Computed values

r2SCAN run on Al4NiRu3 (Cmmm, orthorhombic), +0.8% uniaxial strain along [001] finished: lattice constant a = 5.859 Å, b-axis length = 11.71 Å, unit-cell edge length c = 3.025 Å, ρ = 7.516 g/cc, mean nearest-neighbor separation = 2.541 Å, shortest Ni–neighbor distance in the first coordination shell = 2.578 Å
PBE+U run on Sn2Gd2Er3P (Amm2, orthorhombic) finished: lattice constant a = 6.379 Å, b-axis length = 15.28 Å, unit-cell edge length c = 8.732 Å
r2SCAN run on Au5Mn2 (C2/m, monoclinic), no spin (remark: doubtful: two programs disagree under PBEsol) finished: lattice constant a = 8.840 Å, b-axis length = 4.277 Å
r2SCAN run on InCo2Sr2 (Immm, orthorhombic), no spin finished: lattice constant a = 4.290 Å, b-axis length = 5.552 Å, unit-cell edge length c = 9.760 Å, ρ = 5.828 g/cc, mean nearest-neighbor separation = 2.679 Å
r2SCAN run on Y4C3 (I-43d, cubic), at 1.5 GPa finished: lattice constant a = 7.832 Å, ρ = 5.416 g/cc, mean nearest-neighbor separation = 2.429 Å
r2SCAN run on Ga2Al5Sb7 (R3m), +2% biaxial strain in the (0001) plane finished: lattice constant a = 4.452 Å, unit-cell edge length c = 74.03 Å, ρ = 4.416 g/cc, mean nearest-neighbor separation = 2.675 Å, shortest Ga–neighbor distance in the first coordination shell = 2.658 Å, first-shell Ga bond distance (max.) = 2.706 Å
r2SCAN run on ordered Zr1.5Ti0.5CSn (P3m1, trigonal), +1.2% uniaxial strain along [11-20] finished: lattice constant a = 3.331 Å, unit-cell edge length c = 14.38 Å, ρ = 6.958 g/cc, mean nearest-neighbor separation = 2.451 Å, shortest Ti–neighbor distance in the first coordination shell = 2.180 Å, first-shell Ti bond distance (max.) = 2.204 Å
r2SCAN run on NbTiSi4 (C2/m, monoclinic), +1.5% biaxial strain in the (001) plane finished: lattice constant a = 14.03 Å, b-axis length = 3.582 Å, unit-cell edge length c = 7.106 Å, ρ = 4.709 g/cc, mean nearest-neighbor separation = 2.499 Å, shortest Ti–neighbor distance in the first coordination shell = 2.601 Å
r2SCAN run on ε-SnCu3 (Pmmn, orthorhombic), -1.2% uniaxial strain along [010] finished: lattice constant a = 4.298 Å, b-axis length = 5.408 Å, unit-cell edge length c = 4.826 Å, ρ = 9.158 g/cc, mean nearest-neighbor separation = 2.610 Å, shortest Cu–neighbor distance in the first coordination shell = 2.578 Å [observed: SnCu3 (Pmmn): a = 4.32, b = 5.49, c = 4.74 Å (diffraction, on the paper's own axes); unstrained SnCu3 (orthorhombic Cu3Ti type, Pmmn): density = 8.9 g/cm³]
r2SCAN run on TaBiBa2O6 (R-3, rhombohedral), at 6 GPa finished: lattice constant a = 6.031 Å, unit-cell edge length c = 14.46 Å, ρ = 8.318 g/cc, mean nearest-neighbor separation = 2.153 Å
PBEsol run on TmAl2 (Fd-3m) finished: lattice constant a = 7.782 Å, ρ = 6.284 g/cc, mean nearest-neighbor separation = 2.910 Å [observed: a = 7.776 Å, density = 6.286 g/cm³ (X-ray density)]
HSE06 run on ordered Cd0.25Hg0.25Zn0.5S (C2, monoclinic) finished: lattice constant a = 8.040 Å, b-axis length = 11.21 Å, unit-cell edge length c = 5.686 Å, ρ = 5.242 g/cc, mean nearest-neighbor separation = 2.405 Å
r2SCAN run on Ga5CoU (P4/mmm, tetragonal) finished: lattice constant a = 4.202 Å, unit-cell edge length c = 6.628 Å, ρ = 9.160 g/cc, mean nearest-neighbor separation = 2.592 Å, shortest Co–neighbor distance in the first coordination shell = 2.458 Å, first-shell Co bond distance (max.) = 2.458 Å [observed: a = 4.233, c = 6.723 Å (diffraction), density = 8.88 g/cm³ (HoGa5Co type, single crystal, X-ray density, X-ray diffraction)]
r2SCAN run on CoPd2IrGe8 (C2), at 9 GPa finished: lattice constant a = 5.776 Å, b-axis length = 11.15 Å, unit-cell edge length c = 5.713 Å, ρ = 9.435 g/cc, mean nearest-neighbor separation = 2.463 Å, shortest Ir–neighbor distance in the first coordination shell = 2.529 Å
HSE06+D3 run on SnTi2HfS8 (P3m1, trigonal) finished: lattice constant a = 3.521 Å, unit-cell edge length c = 24.09 Å, ρ = 4.170 g/cc, mean nearest-neighbor separation = 2.478 Å, shortest Hf–neighbor distance in the first coordination shell = 2.511 Å, first-shell Hf bond distance (max.) = 2.512 Å
r2SCAN run on TiZrHfO6 (P3m1, trigonal) finished: lattice constant a = 3.541 Å, unit-cell edge length c = 8.538 Å, ρ = 7.407 g/cc, mean nearest-neighbor separation = 2.113 Å
PBEsol run on InPt2U2 (P4/mbm, tetragonal) (remark: not the ground state) finished: lattice constant a = 7.693 Å, unit-cell edge length c = 3.572 Å, ρ = 15.41 g/cc, mean nearest-neighbor separation = 2.838 Å [observed: a = 7.654, c = 3.725 Å (tetragonal U3Si2-type, ceramic, diffraction)]
r2SCAN run on ordered CaPdSn1.5Ge0.5 (Cm, monoclinic) finished: lattice constant a = 11.07 Å, b-axis length = 4.422 Å, unit-cell edge length c = 7.279 Å, ρ = 6.727 g/cc, mean nearest-neighbor separation = 2.802 Å, angle between the a and c axes of the conventional cell = 91.65 °
r2SCAN run on InCuAg2S4 (I-42m, tetragonal), +0.8% biaxial strain in the (001) plane finished: lattice constant a = 5.505 Å, unit-cell edge length c = 11.62 Å, ρ = 4.927 g/cc, mean nearest-neighbor separation = 2.348 Å, shortest Ag–neighbor distance in the first coordination shell = 2.490 Å, first-shell Ag bond distance (max.) = 2.490 Å
r2SCAN+rVV10 run on ordered Ni5Sn0.5Si0.5Se2 (Cmmm, orthorhombic), -0.8% uniaxial strain along [001] finished: lattice constant a = 5.135 Å, b-axis length = 17.88 Å, unit-cell edge length c = 5.082 Å, ρ = 7.472 g/cc, mean nearest-neighbor separation = 2.366 Å, shortest Ni–neighbor distance in the first coordination shell = 2.317 Å
r2SCAN run on In7N3Sb2As2 (P1, triclinic), at 1 GPa finished: lattice constant a = 6.946 Å, b-axis length = 6.959 Å, unit-cell edge length c = 6.984 Å, ρ = 6.385 g/cc, mean nearest-neighbor separation = 2.364 Å, shortest In–neighbor distance in the first coordination shell = 2.198 Å
r2SCAN run on Mo5Nb2 (C2/m, monoclinic), +3% biaxial strain in the (001) plane finished: lattice constant a = 10.41 Å, b-axis length = 3.285 Å, unit-cell edge length c = 6.954 Å, ρ = 9.375 g/cc, mean nearest-neighbor separation = 2.737 Å, shortest Mo–neighbor distance in the first coordination shell = 2.728 Å
r2SCAN run on Ti2ScKO6 (P4/mmm, tetragonal), at 6 GPa finished: lattice constant a = 3.809 Å, unit-cell edge length c = 7.571 Å, ρ = 4.169 g/cc, mean nearest-neighbor separation = 2.043 Å, Ti-site bond length averaged over the 6 nearest neighbours = 1.913 Å
r2SCAN run on TiHf2Mg2 (I4/mmm, tetragonal) finished: lattice constant a = 3.018 Å, unit-cell edge length c = 23.19 Å, ρ = 7.129 g/cc, mean nearest-neighbor separation = 2.995 Å
HSE06 run on pyrite-type SiO2 finished: lattice constant a = 4.429 Å, ρ = 4.592 g/cc, mean nearest-neighbor separation = 1.810 Å, minimum distance from Si to any other atom = 1.810 Å [observed: SiO2 (amorphous, fused quartz glass): density = 2.2 g/cm³ (293 K)]
r2SCAN+D3(BJ) run on 1T-Nb2CS2 (P-3m1), at 1 GPa finished: lattice constant a = 3.265 Å, unit-cell edge length c = 8.484 Å, ρ = 5.554 g/cc, mean nearest-neighbor separation = 2.331 Å, shortest C–neighbor distance in the first coordination shell = 2.229 Å, first-shell C bond distance (max.) = 2.229 Å [observed: Nb2CS2 (P-3m1) at ambient pressure: a = 3.269, c = 8.547 Å (diffraction)]
r2SCAN run on Al4CoRu3 (I4/mmm, tetragonal), +1% biaxial strain in the (110) plane finished: lattice constant a = 4.168 Å, unit-cell edge length c = 11.95 Å, ρ = 7.521 g/cc, mean nearest-neighbor separation = 2.554 Å, shortest Al–neighbor distance in the first coordination shell = 2.547 Å, first-shell Al bond distance (max.) = 3.047 Å
r2SCAN run on ordered InP0.25Sb0.75 (R3m, rhombohedral), -0.75% uniaxial strain along [0001] finished: lattice constant a = 4.532 Å, unit-cell edge length c = 44.06 Å, ρ = 5.439 g/cc, mean nearest-neighbor separation = 2.726 Å, shortest P–neighbor distance in the first coordination shell = 2.556 Å, first-shell P bond distance (max.) = 2.704 Å
r2SCAN+D3(BJ) run on 1T-PtSe2 (P-3m1, trigonal) finished: lattice constant a = 3.733 Å, unit-cell edge length c = 5.205 Å, ρ = 9.333 g/cc, mean nearest-neighbor separation = 2.514 Å, shortest Se–neighbor distance in the first coordination shell = 2.514 Å, first-shell Se bond distance (max.) = 2.514 Å [observed: a = 3.728, c = 5.081 Å (Cd(OH)2 type, 293 K, X-ray powder diffraction), density = 9.53 g/cm³]
r2SCAN run on AlZn2Pt (P63/mmc, hexagonal) finished: lattice constant a = 4.217 Å, unit-cell edge length c = 8.028 Å, ρ = 9.478 g/cc, mean nearest-neighbor separation = 2.528 Å
r2SCAN run on NbV4Rh5 (P4/mmm) finished: lattice constant a = 2.750 Å, unit-cell edge length c = 18.35 Å, ρ = 9.705 g/cc, mean nearest-neighbor separation = 2.640 Å, shortest Nb–neighbor distance in the first coordination shell = 2.750 Å, first-shell Nb bond distance (max.) = 2.822 Å
r2SCAN run on InAlGaPdIr2Ta3 (Pm, monoclinic), -1.5% uniaxial strain along [001] finished: lattice constant a = 7.566 Å, b-axis length = 2.938 Å, unit-cell edge length c = 7.472 Å, ρ = 14.27 g/cc, mean nearest-neighbor separation = 2.656 Å, shortest In–neighbor distance in the first coordination shell = 2.701 Å